Simulation summary

- F (space group Cmce), at 2 GPa: rVV10 (remark: without LO-TO splitting) highest phonon wavenumber at q = 0 (without LO–TO splitting) 861 cm⁻¹
- SrCaCu2Ga2 (space group P-3m1): GGA-PBEsol (remark: without LO-TO splitting) highest phonon wavenumber at q = 0 (without LO–TO splitting) 209 cm⁻¹
- ZrMg2Ga (space group I4/mmm): HSEsol (remark: without LO-TO splitting) highest phonon wavenumber at q = 0 (without LO–TO splitting) 316 cm⁻¹
- AlZrZn2 (space group P4/mmm): PET-MAD-S 1.6 (machine-learned potential) (remark: doubtful: it relaxed to a cell whose proportions differ from the given one's by over 8%; without LO-TO splitting) highest phonon wavenumber at q = 0 (without LO–TO splitting) 250 cm⁻¹
- InAl3P3As (space group Pmm2), at 1.5 GPa: GGA-PBEsol (remark: without LO-TO splitting) highest phonon wavenumber at q = 0 (without LO–TO splitting) 446 cm⁻¹
- NbTaAl (space group Imma): r²SCAN (remark: without LO-TO splitting) highest phonon wavenumber at q = 0 (without LO–TO splitting) 504 cm⁻¹
- B3 beryllium selenide, +2.4% (111) biaxial strain, out-of-plane dimension fixed: CAM-B3LYP (remark: without LO-TO splitting) highest phonon wavenumber at q = 0 (without LO–TO splitting) 492 cm⁻¹; vs measured: BeSe (F-43m): highest zone-centre phonon 501 cm⁻¹ (film, Raman scattering)
- Nb3CN2 (space group Amm2): PET-OMat-S (machine-learned potential) (remark: without LO-TO splitting) highest phonon wavenumber at q = 0 (without LO–TO splitting) 702 cm⁻¹
- GaAl4PSb4 (space group R3m), +3% equibiaxial strain in (0001): r²SCAN (remark: without LO-TO splitting) highest phonon wavenumber at q = 0 (without LO–TO splitting) 416 cm⁻¹
- Al7P2As3Sb2 (space group R3m), +1.5% equibiaxial strain in (10-10): PET-MAD-S 1.6 (machine-learned potential) (remark: without LO-TO splitting) highest phonon wavenumber at q = 0 (without LO–TO splitting) 423 cm⁻¹
- V2C (divanadium carbide) (space group R-3m), in the Mo2C lattice: GAM (remark: without LO-TO splitting) highest phonon wavenumber at q = 0 (without LO–TO splitting) 602 cm⁻¹
- ScNi4Au (space group F-43m), uniaxial [111] strain of +2.4%: r²SCAN (remark: without LO-TO splitting) highest phonon wavenumber at q = 0 (without LO–TO splitting) 354 cm⁻¹